[DFT (r2SCAN)] MgNi2P2 in I4/mmm, Al substituting for Ni, 1 in 10: density of states N(E) averaged over approximately EF ± 0.4 eV = 0.313 states/eV per atom
[WC] antifluorite dilithium oxide, As substitutional on O (As_O), 1 in 16 (remark: doubtful: it includes the strain energy of another functional's geometry): substitutional energy = 7.75 eV
[PBEsol+DMFT] CaFe₂C₂ in Fddd, no. 70: maximum PM-phase persistent d-shell moment = 0.136 Bohr magnetons, largest instantaneous d-electron local moment = 1.675 Bohr magnetons, mass enhancement factor = 1.231
[optB88-vdW] Au2BrI in P42cm, sheet, 2 layers: calculated direct band gap = 1.277 eV
[hybrid DFT (HSE06)] wolframite-type GaTaO4 in P2/c, (001) surface, 7.4 Å film: calculated energy band gap = 4.61 eV [lab value: bulk GaTaO4 (P2/c): band gap = 4.61 eV (powder, diffuse reflectance)]
[DFT-PBEsol] MnTi₃C₂As₂ in P3m1, no. 156: density of states N(E) averaged over approximately EF ± 0.4 eV = 0.461 states/eV per atom, electron spin polarization in an energy window around EF = 4.48 %, maximum site-projected spin moment = 1.533 Bohr magnetons
[hybrid DFT (HSE06)] Au3Ag6In2 in C2/m (remark: doubtful: it includes the strain energy of another functional's geometry): heat of formation = -0.11 eV/atom
[r2SCAN+SOC] Hf2TaNbGe2 in Immm, (001) surface, 22.0 Å film (remark: doubtful: it includes the strain energy of another functional's geometry): surface energy per unit area = 1.90 J/m2
[SG4] ScHfRh₆ in P4/mmm, no. 123: calculated energy band gap = 0.00 eV
[MACE-MPA-0 (machine-learned potential)] WCo₈ in I4/mmm, no. 139: average volume per atom = 11.2 Å³/atom
[r2SCAN+SOC] Y₆PAs₅ in C2/m, no. 12, Sr substitutional on Y (Sr_Y) (site 1 of 2), 1 in 18 (remark: doubtful: it includes the strain energy of another functional's geometry): substitutional energy = 1.68 eV
[v2-sregTM] Mg₆La₂Ge₃, (101̄0) thin film, about 7 Å thick (on the ordered crystal's own axes), with Sn for the outermost Ge: density of states N(E) averaged over approximately EF ± 0.2 eV = 0.535 states/eV per atom